According to PBE, wurtzite GaP has a cell volume per atom of 20.8 Å³ per atom. In experiments on GaP (F-43m), the volume is 20.24 Å³/atom (diffraction). According to rev-vdW-DF2, HfBr4 (P2/c) has a cell volume per atom of 32.2 Å³ per atom. According to PBEsol, ordered Ga<sub>0.5</sub>Al<sub>0.5</sub>Sb (P3m1) has a cell volume per atom of 28.9 Å³ per atom. At the LDA level, ordered Sn<sub>0.5</sub>Si<sub>0.5</sub>C (P-4m2) shows a cell volume per atom of 12.7 Å³ per atom. According to LDA, manganese bismuth telluride (MnBi<sub>2</sub>Te<sub>4</sub>) (R-3m) has a cell volume per atom of 30.1 Å³ per atom. As measured, it has a volume of 31.69 Å³/atom (diffraction). According to PBE, ordered In<sub>0.5</sub>Sc<sub>0.5</sub>N (Pmmn) has a cell volume per atom of 12.4 Å³ per atom. At the SevenNet-l3i5 (machine-learned potential) level, Mg<sub>3</sub>Si<sub>2</sub>GeP<sub>6</sub> (P31m) shows a cell volume per atom of 22.2 Å³ per atom. According to MACE-MPA-0 (machine-learned potential), chalcopyrite CdGeAs<sub>2</sub> has a cell volume per atom of 26.3 Å³ per atom. According to PBEsol, BN (F-43m) has a cell volume per atom of 5.9 Å³ per atom. When it is measured, the volume is 5.91 Å³/atom (diffraction). At the PET-OMAD-S (machine-learned potential) level, indium aluminum gallium antimonide (In<sub>2</sub>AlGaSb<sub>4</sub>) (I-4) shows a cell volume per atom of 31.5 Å³ per atom. At the PBEsol level, intermetallic Cu<sub>2</sub>Zn (Cmcm) shows a cell volume per atom of 12.1 Å³ per atom. According to r²SCAN, cadmium aluminum gallium selenide (CdAlGaSe<sub>4</sub>) (I-4) has a cell volume per atom of 26.1 Å³ per atom. At the LDA level, CrCS (Pmn2<sub>1</sub>) shows a cell volume per atom of 10.5 Å³ per atom. At the PET-OMAD-S (machine-learned potential) level, TaNbCN (I-4m2) shows a cell volume per atom of 10.7 Å³ per atom. At the PET-OMAD-S (machine-learned potential) level, AgTe<sub>2</sub>Se (I4/mmm) shows a cell volume per atom of 25.0 Å³ per atom. According to LDA, ordered Ge<sub>0.5</sub>Si<sub>0.5</sub>O<sub>2</sub> (C222<sub>1</sub>) has a cell volume per atom of 13.2 Å³ per atom.